Simulation summary

Formula & Space group & Case & Functional & Remark & Result & experimental value \\
\hline
InAlS3 & R3m & +1.5% biaxial strain in the (0001) plane & vdW-DF2 & - & volume 25.2 Å³/atom & - \\
orthorhombic ZnCdMg$_2$S$_4$ & Amm2 & - & DD-r2SCANH & - & calculated band gap 4.14 eV & - \\
cubic TaHf$_3$As & Pm-3m & - & MACE-MPA-0 (machine-learned potential) & - & lowest optical phonon at the zone centre (negative if imaginary) -99.15 cm⁻¹ & - \\
tetragonal Pt$_2$BaAs & I-42d & - & DFT-HSE06 & - & elastic constant C44 9.96 GPa; Poisson's ratio (Hill average) 0.386; longitudinal speed of sound in a polycrystal 3.352 km/s; transverse speed of sound in a polycrystal 1.444 km/s; elastic Debye temperature 160.5 K & - \\
tetragonal NbLaCa$_2$O$_6$ & I4/m & - & BEEF-vdW & - & volume 14.9 Å³/atom & - \\
tetragonal Au$_3$Y$_2$Ca & P4/mmm & - & DFT-r2SCAN & - & formation energy -0.90 eV/atom & - \\
Cu2ScAlSe4 & I-42m & +0.5% biaxial strain in the (001) plane & PET-MAD-S 1.6 (machine-learned potential) & - & volume 22.9 Å³/atom & - \\
tetragonal HgCdC$_4$N$_4$S$_4$ & I-4 & - & OFR2 & - & calculated smallest direct gap 2.519 eV & band gap = 3.27 eV \\
monoclinic WMgO$_4$ & C2/c & - & r2SCAN+rVV10 & - & electron effective mass 2.11 m_e & - \\
orthorhombic AgScBaS$_2$Se & Cmcm & at 3 GPa & DFT-r2SCAN & - & volume 22.9 Å³/atom & - \\
rhombohedral AuNa$_3$Se$_2$ & R-3c & - & DFT-PBEsol & - & lowest optical phonon at the zone centre (negative if imaginary) 49.44 cm⁻¹; mean electronic relative permittivity 4.954; long-wavelength refractive index (mean over directions) 2.226; birefringence (extraordinary less ordinary index) 0.553 & - \\
trigonal SnLiRbCl$_6$ & P312 & - & DFT-PBEsol & without LO-TO splitting & highest zone-center phonon 317 cm-1 & - \\
Sr3Ca3SnS8 & R-3m & -1.5% uniaxial strain along [11-20] & DFT-r2SCAN & - & lowest optical phonon at the zone centre (negative if imaginary) 72.06 cm⁻¹; mean electronic relative permittivity 4.528; long-wavelength refractive index (mean over directions) 2.128 & - \\
hexagonal Pd$_3$W & P6$_3$/mmc & - & r2SCAN+rVV10 & - & volume 14.7 Å³/atom & - \\
tetragonal LuB$_2$C$_2$ & I4/mcm & - & PET-MAD-S 1.6 (machine-learned potential) & - & elastic constant C44 52.19 GPa; Poisson's ratio (Hill average) 0.273; longitudinal speed of sound in a polycrystal 6.135 km/s; transverse speed of sound in a polycrystal 3.427 km/s; elastic Debye temperature 530.1 K & - \\
hexagonal SnNi & P6$_3$/mmc & - & DFT-PBEsol & - & resistivity at 300 K 6.1 μΩ cm & - \\
L12 Al3Y & Pm-3m & - & HSE12 & - & density of states within about 0.2 eV of the Fermi level 0.241 states/eV per atom; mean Fermi velocity 9.976 10⁵ m/s & - \\
cubic AlP & - & -1.5% biaxial strain in the (111) plane & optPBE-vdW & - & calculated band gap 1.65 eV & unstrained AlP (zincblende, F-43m): band gap = 2.52 eV (300 K, indirect) \\
cubic Al$_4$As$_3$Bi & P-43m & - & DFT-r2SCAN & - & Poisson's ratio (Hill average) 0.253; longitudinal speed of sound in a polycrystal 5.127 km/s; transverse speed of sound in a polycrystal 2.948 km/s; elastic Debye temperature 333.6 K & - \\
trigonal TiSnS$_2$Se$_2$ & P3m1 & at 4 GPa & r2SCAN+rVV10 & - & volume 20.9 Å³/atom & - \\
rhombohedral RhNiF$_6$ & R-3 & +1.2% biaxial strain in the (0001) plane & sX-LDA & - & calculated band gap 2.76 eV & - \\
HfTaSe2Te2 & P-3m1 & - & rVV10 & - & lowest optical phonon at the zone centre (negative if imaginary) 21.72 cm⁻¹ & - \\
Ga2SSe2 & Cm & - & DFT-PBEsol & doubtful & mean electronic relative permittivity 7.858; long-wavelength refractive index (mean over directions) 2.803 & - \\
tetragonal LiY$_4$LaS$_8$ & I-4 & - & DFT-PBEsol & - & formation energy -2.10 eV/atom & - \\
orthorhombic Ir$_2$Sc$_3$Hf & Fmm2 & on the lattice of HfSc3Co2 & SevenNet-0 (machine-learned potential) & - & lowest optical phonon at the zone centre (negative if imaginary) 43.77 cm⁻¹ & - \\
wurtzite BP & - & +0.75% biaxial strain in the (11-20) plane & PET-OMAD-S (machine-learned potential) & - & energy relative to the unstrained cell 1.673 meV/atom; mean in-plane stress, positive in tension 3.015 GPa & - \\
InBiS2 & P2/c & - & DFT-r2SCAN & doubtful: it includes the strain energy of another functional's geometry & formation energy -0.56 eV/atom & - \\
AlS & Pnnm & - & DD-r2SCANH & - & calculated band gap 3.02 eV & - \\
trigonal GaCs$_2$AgF$_6$ & P-3m1 & - & DFT-r2SCAN & - & volume 20.4 Å³/atom & - \\
rhombohedral Sc$_2$GaInN$_4$ & R3m & - & PET-MAD-S 1.6 (machine-learned potential) & - & volume 14.0 Å³/atom & - \\
trigonal YLiS$_2$ & P-3m1 & - & DFT (LDA) & - & hole mass (harmonic mean over directions) 0.534 m_e & - \\
triclinic AlSnKF$_6$ & P1 & - & DFT-PBEsol & - & lowest optical phonon at the zone centre (negative if imaginary) 57.19 cm⁻¹; mean electronic relative permittivity 2.522; long-wavelength refractive index (mean over directions) 1.588 & - \\